Zr5Sb3 (P63/mcm): calculated and measured properties

Lattice constant c
- calculated, DFT-r2SCAN: 5.786 Å
- lab: 5.764 Å (hexagonal Mn5Si3-type, powder XRD Rietveld refinement)

Lattice constant a
- calculated, DFT-r2SCAN: 8.486 Å
- lab: 8.405 Å (hexagonal Mn5Si3-type, powder XRD Rietveld refinement)

Band gap
- calculated, DFT-r2SCAN: 0.00 eV
- calculated, r2SCAN+rVV10: 0.00 eV
- calculated, DFT-PBE: 0.00 eV
- lab: 0 eV (a metal, no gap)